BLYP predicts that orthorhombic arsenic anhydride has a computed band gap of 1.15 eV.

PBE0 predicts that chalcopyrite silver indium disulfide (at the r²SCAN equilibrium geometry) has a computed band gap of 2.11 eV. Experimentally, AgInS2 (I-42d) has a band gap of 1.9 eV (chalcopyrite).

HSE06 hybrid DFT predicts that cubic aluminum monophosphide has a computed band gap of 2.29 eV. In the lab, AlP (F-43m) shows a band gap of 2.45 eV (300 K, indirect absorption edge).

vdW-DF-cx predicts that α-BiB3O6 in C2 has a computed band gap of 3.76 eV. Experimentally, it has a band gap of 4.55 eV (single crystal).

B3LYP gives Co2SiO4 in Pnma a computed band gap of 3.92 eV.

SCAN predicts that monoclinic sodium metathioantimonite has a computed band gap of 0.89 eV. As measured, it has a band gap of 1.73 eV (monoclinic, powder, 300 K, UV-Vis diffuse reflectance).

B3LYP predicts that Ba2CuTeO6 in C2/m (at the r²SCAN equilibrium geometry) has a computed band gap of 3.44 eV.

PBE+D3 gives bytízite (Cu3SbSe3) (remark: it relaxed far from the starting structure) a computed band gap of 0.42 eV. In experiments on it, the optical gap is 0.95 eV (roughly, from a Tauc plot for an indirect gap, at room temperature, by optical absorption, on a powder).

HISS predicts that B1 cerium(III) nitride (at the r²SCAN equilibrium geometry) has a computed band gap of 0.38 eV. Experiment gives it a band gap of 0 eV (a metal, no gap).

CAM-B3LYP predicts that In2BP3O12 in P63/m (at the r²SCAN equilibrium geometry) has a computed band gap of 9.31 eV.

B3LYP gives α-nickel sulphide in P63/mmc a computed band gap of 2.17 eV. Experimentally, NiS (P63/mmc) has a band gap of 0.15 eV (hexagonal NiAs-type, low-temperature phase, single crystal, optical reflectivity).

r2SCAN+D4 gives Ba3MgSb2O9 in P63/mmc a computed band gap of 3.86 eV.